| Compound | Symmetry | Case | Functional | Average volume per atom [Å³ per atom] | measured |
|---|---|---|---|---|---|
| VFe3Al2 | P-3m1 | - | DFT-r2SCAN | 12.1 | - |
| BiNa₃O₄ | P2/c | - | r²SCAN+rVV10 | 12.8 | volume = 13.08 Å³/atom (diffraction) |
| Ir₂CeB | I4₁/amd | - | DFT-r2SCAN | 16.0 | - |
| cubic Sc₂O₃ | - | spin polarization neglected | DFT-HSE06 | 11.9 | Sc2O3 (Ia-3): volume = 11.80 Å³/atom (diffraction) |
| Rh₂RbSb₂ | I4/mmm | - | r²SCAN+rVV10 | 25.8 | - |
| Ni₂ZrY | Pmma | - | DFT-r2SCAN | 18.1 | - |
| MgSc₂N | R3̄m | - | DFT-r2SCAN | 17.7 | - |
| Sc₃AsTe₃ | P2₁/m | - | DFT-r2SCAN | 27.1 | - |
| Al₄MgNa₆Si₁₃O₃₆ | C2 | - | DFT-r2SCAN | 10.1 | - |
| Sn₃PdEr₃ | C2/m | - | DFT-r2SCAN | 24.5 | - |
| Ni₂Fe₃ | P4/mmm | - | DFT-r2SCAN | 11.3 | - |
| Co₃Ca₅Si₄O₁₆ | P1̄ | - | DFT-r2SCAN | 12.6 | - |
| PtIn32As7P24 | Cmm2 | - | r²SCAN+rVV10 | 26.1 | - |
| CoNi₂O₄ spinel | Fd3̄m | - | DFT-r2SCAN | 9.6 | - |
| ScLiO₂ | I4₁/amd | - | DFT-r2SCAN | 10.1 | - |
| Sn₃NiSr | I4mm | - | DFT-r2SCAN | 24.6 | volume = 24.44 Å³/atom (diffraction) |
| Al₂TeSe₂ | R3̄m | - | r²SCAN+rVV10 | 23.3 | - |
| pyrite-type MgSe₂ | - | - | r²SCAN+rVV10 | 22.2 | - |
| CdCu₂GeTe₂S₂ | C2 | - | r²SCAN+rVV10 | 23.5 | - |
| Ni₁₂Y₂Si₇ | P6̄ | - | DFT-r2SCAN | 12.6 | - |
| Hg₅Se₄S | P3m1 | - | r²SCAN+rVV10 | 28.3 | - |
| Sc₆SiSe₅ | C2/m | - | DFT-r2SCAN | 20.5 | - |
| perovskite MnGdO₃ | - | - | r²SCAN+U+rVV10 | 11.5 | volume = 11.59 Å³/atom (diffraction) |
| Li3PaS4 | P2/c | - | DFT-r2SCAN | 19.4 | - |